Calculated properties

We ran HSE06+D3(BJ) on In$_2$Ga$_4$SeS$_5$ in No. 8 ([010]–[100] shear strain: +5.4%) and found that its calculated minimum vertical band gap is 1.954 eV.

We ran HSE06+D3 on In$_2$Al$_2$STe$_3$ in No. 156 and found that its calculated minimum vertical band gap is 1.232 eV and its hole effective mass (harmonic mean over directions) is 0.383 m0.

We ran SCAN0 on β-gallium selenide in No. 194 (under uniaxial strain of +2% in the [11$\bar{2}$0] direction) and found that its calculated minimum vertical band gap is 2.573 eV. When unstrained GaSe (P63/mmc) is measured, the smallest direct gap is 1.97 eV (powder, diffuse reflectance).

We ran CAM-B3LYP on PbSnTeSe in Pmm2 (remark: doubtful) and found that its calculated minimum vertical band gap is 2.846 eV.